We ran SevenNet-l3i5 (machine-learned potential) on Mg on the Ge site in germanium(IV) sulfide (GeS2) (I-42d, #122) (on 1 of 10 sublattice sites) and found that its ΔE_sub is 0.1 eV. When a neutral Ag interstitial in Mg4Pt2Ag (R-3m) (28-atom cell, from the pure elements) is calculated with PET-MAD-S 1.6 (machine-learned potential), the formation energy is -0.1 eV. We ran r²SCAN+rVV10 on Sc on the Cu site in delafossite copper(I) aluminate (R-3m, #166) (on 1 of 16 sublattice sites) and found that its ΔE_sub is -0.7 eV. When the (10-10) surface of CaPt2In (P63/mmc) (11.8 Å film) is calculated with SevenNet-0 (machine-learned potential), the surface energy σ is 1.0 J/m². We ran PBEsol on Rh9BiP5 (P1) (middle pair) and found that its minimum Bi–Bi separation is 3.768 Å. When MnP-type FeAs (Pnma) is calculated with PBEsol+SOC (remark: not the ground state), the density of states within about 0.2 eV of the Fermi energy is 0.756 states/eV per atom, the largest local spin magnetic moment μ_spin is 0.507 μ_B and the maximum absolute m_orb over all atomic sites is 0.012 μ_B. Experimentally, FeAs (Pnma) has an ordered moment of 0.5 μB (MnP type, for Fe, double-helical magnetic order). We ran LDA on Hf substituting for Mg in geikielite (MgTiO3) (R-3) (1 in 8) and found that its calculated width of the largest electronic gap close to E_F is 3.382 eV and its calculated HOMO-LUMO gap is 0.000 eV. Measurements on undoped MgTiO3 (R-3) find a band gap of 3.7 eV (298 K). We ran PET-MAD-S 1.6+D3(BJ) (machine-learned potential) on TaTe3 (P21/m) and found that its formation energy per atom is -0.3 eV per atom. When WPt4Cu3 (I4/mmm) is calculated with PET-OMat-S (machine-learned potential), the incompressibility is 203 GPa. When L12-ordered CuAu3 is calculated with WC, the mean Fermi velocity ⟨v_F⟩ is 9.290 10⁵ m/s. When SnPb4S2Se3 (R-3m, #166) is calculated with PBEsol, the elastic constant C44 is 49.80 GPa, the Poisson's ratio (Voigt–Reuss–Hill average) is 0.263, the polycrystalline P-wave velocity is 3.573 km s⁻¹, the transverse sound velocity v_t of the polycrystalline aggregate is 2.026 km s⁻¹ and the Debye temperature derived from elastic moduli is 223.8 K. We ran BEEF-vdW on MoBaF6 (R-3m, #166) (remark: doubtful: it includes the strain energy of another functional's geometry) and found that its formation energy per atom is -3.1 eV per atom. We ran HSE06 on Te (P3121) and found that its calculated width of the largest electronic gap close to E_F is 0.837 eV and its calculated HOMO-LUMO gap is 0.837 eV. In experiments on it, the band gap is 0.33 eV. We ran r²SCANh on a neutral Te monovacancy (next to 3 Pb and 3 Sr) in Pb2SrTe3 (P-3m1, #164) (24-atom supercell) and found that its calculated width of the largest electronic gap close to E_F is 1.148 eV and its calculated HOMO-LUMO gap is 1.148 eV. When AuRh2Hf2 (P4/mbm, #127) is calculated with PBEsol, the formation energy per atom is -0.7 eV per atom. When PtCo5Ni6 (Pm, #6) is calculated with r2SCAN, the total magnetic moment per atom is 1.2 μB/atom.